HSE predicts that HfAuAl (No. 216) has a theoretical smallest direct gap of 1.059 eV.
GGA-PBEsol predicts that AuZn2Al6 (No. 189) (on the lattice of NiZn2Al6) has a density of states within about 0.2 eV of the Fermi level of 0.266 states/eV per atom.
GGA-PBEsol gives SnSe2 (I-42d) (on the lattice of GeSe2) (remark: doubtful) a mean electronic relative permittivity of 10.11 and a long-wavelength refractive index (mean over directions) of 3.179. As measured, unstrained SnSe2 (P-3m1) has an electronic permittivity of 9.4 (along c) and a refractive index of 3.26 (at 589 nm, middle principal value).
HSE gives NbV4Ge (No. 65) a bulk modulus of 200 GPa.
GGA-PBEsol predicts that V2AlC MAX phase (P63/mmc) (+4.5% uniaxial strain along [1-100]) (remark: without LO-TO splitting) has a highest zone-center phonon frequency of 725 cm⁻¹.
GGA-PBEsol predicts that BaMnSO (No. 11) (on the lattice of BaCoSO) (remark: doubtful: two programs disagree under PBEsol) has a largest spin moment on one atom of 3.330 μB.
DSH gives AgAl3Sb2Te2 (P-4m2) a theoretical band gap of 1.72 eV.
GGA-PBEsol gives HgPb2I3Cl (Cm) (remark: doubtful: the cell and its end members may not have kept one structure) an energy of mixing from HgPb2Cl4 and HgPb2I4 in the C2/m structure of 8.155 meV/atom.
GGA-PBEsol predicts that In3BP4 (No. 38) (on the lattice of Ga3BP4) has a density of states within about 0.2 eV of the Fermi level of 0.045 states/eV per atom.
HSE predicts that TaNbAu (P4/nmm) has a theoretical band gap of 0.00 eV.
r²SCAN gives Cs3TlIn2O6 (No. 12) a mean distance from Tl to its 6 nearest neighbours of 2.351 Å and a mean distance from In to its 6 nearest neighbours of 2.256 Å.
GGA-PBEsol predicts that YCuZnAl (R3m) has an elastic Debye temperature of 323.4 K.